DFT results

| formula | symmetry | system | experiment | method | result |
|---|---|---|---|---|---|
| α-Zr | P63/mmc | -1% uniaxial strain along [11-20] | unstrained Zr (P63/mmc): volume = 23.28 Å³/atom (diffraction) | DFT (PBEsol) | average volume per atom 22.4 A^3/atom |
| ZrTi₃S₈ | C222, no. 21 | -1% biaxial strain in the (001) plane | - | DFT (PBE) | average volume per atom 21.0 A^3/atom |
| Ni₃CuIn₂ | P-6m2, no. 187 | - | - | r2SCAN meta-GGA | average volume per atom 13.9 A^3/atom |
| cubic CsSnBr₃ | - | - | - | DFT (PBE) | calculated E_g^dir 0.643 eV |
| Ba₅Cl₂Br₈ | P4/n, no. 85 | - | - | PET-OMAD-S (machine-learned potential) | K_0 24 GPa |
| ZrNCl | - | free-standing 2D crystal, -1.2% biaxial strain in its plane | - | CHGNet 0.3.0 (machine-learned potential) | lowest q = 0 optical phonon frequency ν_opt (minus sign if imaginary) 44.25 cm-1 |
| CsPbClBr₂ | P4/mmm, no. 123 | at 2 GPa | CsPbClBr2 (alloy, Pnma) at ambient pressure: band gap = 2.59 eV | WC | calculated E_g^dir 1.214 eV |
| SiGe | Pmna, no. 53 | -1% biaxial strain in the (001) plane | Si0.5Ge0.5 (alloy, amorphous): optical gap = 1.43 eV (film, hydrogenated a-Si,Ge:H, about 50 at.% Ge, magnetron sputtered, Tauc plot) | DFT (PBEsol) | calculated VBM–CBM gap 0.27 eV |